First-principles data

Within r2SCAN, Cs₄Li₄PoTe₃ [#107] is found to have a mean atomic volume of 36.2 A^3/atom.
Within optB88-vdW, beta-PtAl is found to have a mean atomic volume of 14.8 A^3/atom.
Within optB86b-vdW, the Pt-Pd-Au compound PtPd₆Au [#225] is found to have a mean atomic volume of 15.2 A^3/atom.
Within AM05, ScInN2 [P3m1] is found to have a mean atomic volume of 14.8 A^3/atom.
the vanadium tantalum carbide VTaC [#160] was studied in r2SCAN, where its mean atomic volume equals 12.5 A^3/atom.
Within r2SCAN+D3(BJ), the cesium rubidium magnesium antimonide CsRbMg₂Sb₂ [#99] is found to have a mean atomic volume of 34.6 A^3/atom.
Within LDA, the Nb-Pt-Ga compound Nb₆PtGa [#200] is found to have a mean atomic volume of 16.4 A^3/atom.
Hg₄S₃Te [#38] was studied in SevenNet-l3i5+D3(BJ) (machine-learned potential), where its mean atomic volume equals 28.2 A^3/atom.
Within N12, the gallium aluminum nitride GaAlN₂ [#160] (under 2 GPa) is found to have a mean atomic volume of 10.6 A^3/atom.
Measurements on unstrained Bi2Se3 (R-3m) find a volume of 28.38 Å³/atom (diffraction). the bismuth selenide Bi₂Se₃ [#11] (biaxial ε_∥ = -1.5%, (100) plane) was studied in r2SCAN, where its mean atomic volume equals 31.4 A^3/atom.
Within PET-MAD-S 1.6 (machine-learned potential), LiBaAs [P-6m2] is found to have a mean atomic volume of 27.3 A^3/atom.
Within PET-MAD-S 1.6 (machine-learned potential), the hafnium tungsten boride Hf₂WB₂ [#127] is found to have a mean atomic volume of 13.4 A^3/atom.
the lanthanum platinum telluride La₂PtTe [#166] was studied in HISS, where its mean atomic volume equals 31.3 A^3/atom.
InGa₄P₃As₂ [#160] ([112̄0] axis strained uniaxially by +1.5%) was studied in SevenNet-0+D3(BJ) (machine-learned potential), where its mean atomic volume equals 22.2 A^3/atom.
Au₂CuPS₄ [#82] was studied in r2SCAN+D3(BJ), where its mean atomic volume equals 19.2 A^3/atom.
Within r2SCAN, In3AlSb2As2 [C2] is found to have a mean atomic volume of 30.1 A^3/atom.
the Hf-Pt-Ga compound HfPtGa [#194] was studied in PBEsol, where its mean atomic volume equals 16.5 A^3/atom.
the Pt-Rh compound PtRh [#166] was studied in HSE06, where its mean atomic volume equals 14.3 A^3/atom.
L12 FePd₃ was studied in r2SCAN+rVV10, where its mean atomic volume equals 14.3 A^3/atom.
InSbO₃ [#160] was studied in r2SCAN, where its mean atomic volume equals 15.8 A^3/atom.
LaAuGa2 [R-3m] was studied in AM05, where its mean atomic volume equals 21.4 A^3/atom.
Within HISS, the sodium aluminum oxide NaAlO₂ [#122] is found to have a mean atomic volume of 12.1 A^3/atom.
When BaZnO2 (P3121) is measured, the volume is 17.00 Å³/atom (diffraction). the barium zinc oxide BaZnO₂ [#166] was studied in LDA, where its mean atomic volume equals 21.0 A^3/atom.
the Ag-Al compound AgAl₇ [#69] was studied in EAM (force field), where its mean atomic volume equals 16.7 A^3/atom.